{"formula": "Al3P2As", "sg": "P3m1", "case": "+2.4% (0001) biaxial strain", "xc": "SCAN", "theoretical VBM–CBM gap [eV]": 1.7}
{"formula": "CsHgBr3", "sg": "Pm-3m", "case": "-2% strain applied along the [111] axis", "xc": "hybrid DFT (HSE06)", "theoretical VBM–CBM gap [eV]": 0.0, "measured": "unstrained CsHgBr3 (trigonal noncentrosymmetric, P32): band gap 3.0 eV (powder, UV-vis diffuse reflectance)"}
{"formula": "CdZnTe2", "sg": "P-4m2", "case": "-3% biaxial strain in the (001) plane", "xc": "DFT-PBE", "theoretical VBM–CBM gap [eV]": 0.7}
{"formula": "MoSSe", "sg": "P63mc", "xc": "optB88-vdW", "theoretical VBM–CBM gap [eV]": 0.8, "measured": "MoSSe (Janus 1H monolayer, P3m1): optical gap 1.75 eV (monolayer, 77 K, photoluminescence)"}
{"formula": "ScGaN2", "sg": "P3m1", "case": "on the lattice of InGaN2", "xc": "hybrid DFT (HSE06)", "theoretical VBM–CBM gap [eV]": 3.0}
{"formula": "GeSb2Te4", "case": "2D sheet", "xc": "RPBE", "theoretical VBM–CBM gap [eV]": 0.8}
{"formula": "WTiS4", "sg": "Imma", "xc": "AM05", "theoretical VBM–CBM gap [eV]": 0.0}
{"formula": "litharge (PbO)", "xc": "PBE+D3(BJ)", "theoretical VBM–CBM gap [eV]": 1.2, "measured": "band gap 1.9 eV (litharge (α, tetragonal))"}
{"formula": "W2SnReS8", "sg": "P3m1", "xc": "rev-vdW-DF2", "theoretical VBM–CBM gap [eV]": 0.0}
{"formula": "MgZn2SSe2", "sg": "P3m1", "case": "cell parameters taken from CdZn2SSe2", "xc": "PBE0", "theoretical VBM–CBM gap [eV]": 3.3}
{"formula": "ordered Hf0.75Zr0.25O2", "sg": "I-42m", "xc": "HSE06@PBE", "theoretical VBM–CBM gap [eV]": 6.4}
{"formula": "ordered Sn0.25Si0.75O2", "sg": "Immm", "xc": "DFT (r2SCAN)", "theoretical VBM–CBM gap [eV]": 4.6}
{"formula": "ordered Hf0.5Zr0.5SSe", "sg": "P3m1", "case": "+1.2% (0001) biaxial strain", "xc": "PBE+D3(BJ)", "theoretical VBM–CBM gap [eV]": 0.5}
{"formula": "InBi", "sg": "P4/nmm", "case": "+1.5% biaxial strain in the (001) plane, other dimensions held", "xc": "DFT-PBE", "theoretical VBM–CBM gap [eV]": 0.0}
{"formula": "K3TaO8", "sg": "I-42m", "case": "-0.75% biaxial strain in the (001) plane", "xc": "DFT-PBEsol", "theoretical VBM–CBM gap [eV]": 3.3}
{"formula": "LaNi2Si3", "sg": "P6/mmm", "case": "+2.4% equibiaxial strain in (0001), other strain components zero", "xc": "DFT-PBE", "theoretical VBM–CBM gap [eV]": 0.0}